Simulation summary

r²SCAN run on Fe2CoPt (Immm) finished: electronic density of states near the Fermi level (within about 0.2 eV) = 0.623 states/eV per atom, mean Fermi speed = 3.919 10⁵ m/s, spin polarisation near the Fermi level = -61.72 %, highest spin moment of any atom = 3.066 Bohr magnetons
DFT-LDA run on Fe₂AsI (P4mm, tetragonal), two-dimensional (2D) nanosheet, 1 layer finished: electronic density of states near the Fermi level (within about 0.2 eV) = 0.583 states/eV per atom, spin polarisation near the Fermi level = 6.61 %, highest spin moment of any atom = 2.237 Bohr magnetons
r2SCAN+rVV10 run on NiFe (11-20) surface (P-6m2, hexagonal), 6.2 Å film finished: electronic density of states near the Fermi level (within about 0.2 eV) = 0.661 states/eV per atom, spin polarisation near the Fermi level = -59.59 %, highest spin moment of any atom = 3.167 Bohr magnetons
revPBE run on Au (111) surface (Fm-3m, cubic), 11.8 Å film finished: electronic density of states near the Fermi level (within about 0.2 eV) = 0.305 states/eV per atom
GGA-PBEsol run on Pt₂GaSb (100) surface (Pmn2₁, orthorhombic), 3.8 Å film finished: electronic density of states near the Fermi level (within about 0.2 eV) = 0.619 states/eV per atom
GGA-PBE run on Nb₂W₃ (010) surface (Fmmm, orthorhombic), 9.1 Å film finished: electronic density of states near the Fermi level (within about 0.2 eV) = 0.797 states/eV per atom
DFT-LDA run on Hf₃ZrN₄ (100) surface (Imm2, orthorhombic), 7.8 Å film finished: electronic density of states near the Fermi level (within about 0.2 eV) = 0.563 states/eV per atom
vdW-DF2 run on Mo, thin film exposing the (111) face, about 8 Å thick finished: electronic density of states near the Fermi level (within about 0.2 eV) = 0.767 states/eV per atom
GGA-PBE run on NbAs₂ (110) surface (I4/mmm, tetragonal), 12.0 Å film finished: electronic density of states near the Fermi level (within about 0.2 eV) = 0.501 states/eV per atom
r²SCAN run on ScAuGe (11-20) surface (P6₃mc, hexagonal), 4.4 Å film finished: electronic density of states near the Fermi level (within about 0.2 eV) = 0.312 states/eV per atom
GGA-PBEsol run on Ti2Mo2CN (I-4m2) finished: electronic density of states near the Fermi level (within about 0.2 eV) = 0.797 states/eV per atom
GGA-PBE run on Heusler ScCu₂In (110) surface (Fm-3m, cubic), 4.5 Å film finished: electronic density of states near the Fermi level (within about 0.2 eV) = 0.755 states/eV per atom
GGA-PBE run on Hf₃TiC₂N₂ (110) surface (P4mm, tetragonal), 6.8 Å film finished: electronic density of states near the Fermi level (within about 0.2 eV) = 0.254 states/eV per atom
r²SCAN run on PtPdMg₂ (C2/m, monoclinic) finished: electronic density of states near the Fermi level (within about 0.2 eV) = 0.373 states/eV per atom, mean Fermi speed = 7.755 10⁵ m/s
r²SCAN run on HfWN2 (P-6m2), (11-20) surface, 5.9 Å film finished: electronic density of states near the Fermi level (within about 0.2 eV) = 0.670 states/eV per atom
GGA-PBE run on NiCu₂, thin film exposing the (111) face, about 13 Å thick, with Ta for the outermost Cu finished: electronic density of states near the Fermi level (within about 0.2 eV) = 0.867 states/eV per atom, spin polarisation near the Fermi level = 14.96 %, highest spin moment of any atom = 0.392 Bohr magnetons
GGA-PBEsol run on La₂Co₃ (Cmce, orthorhombic) finished: electronic density of states near the Fermi level (within about 0.2 eV) = 0.902 states/eV per atom, spin polarisation near the Fermi level = -28.30 %, highest spin moment of any atom = 0.780 Bohr magnetons [expt.: ordered moment = 0.35 μB (powder, for Co, neutron diffraction)]
DFT-LDA run on MnFeB₈ (110) surface (P2/m, monoclinic), 5.0 Å film finished: electronic density of states near the Fermi level (within about 0.2 eV) = 0.231 states/eV per atom, spin polarisation near the Fermi level = 2.32 %, highest spin moment of any atom = 0.547 Bohr magnetons
GGA-PBEsol run on IrWO5 (Amm2) finished: electronic density of states near the Fermi level (within about 0.2 eV) = 0.247 states/eV per atom
GGA-PBE run on TiMoN₂ (10-10) surface (P-3m1, trigonal), 9.8 Å film finished: electronic density of states near the Fermi level (within about 0.2 eV) = 0.447 states/eV per atom
GGA-PBEsol run on Zr₂CN (110) surface (P4/mmm, tetragonal), 4.6 Å film finished: electronic density of states near the Fermi level (within about 0.2 eV) = 0.348 states/eV per atom
WC run on rhombohedral Sb (R-3m) (remark: doubtful) finished: electronic density of states near the Fermi level (within about 0.2 eV) = 0.064 states/eV per atom
DFT-LDA run on V₂MnFe (110) surface (P4/mmm, tetragonal), 6.0 Å film finished: electronic density of states near the Fermi level (within about 0.2 eV) = 1.107 states/eV per atom, spin polarisation near the Fermi level = -15.53 %, highest spin moment of any atom = 0.461 Bohr magnetons
DFT-LDA run on 3R-NbS₂, two-dimensional (2D) nanosheet, 5 layers finished: electronic density of states near the Fermi level (within about 0.2 eV) = 0.919 states/eV per atom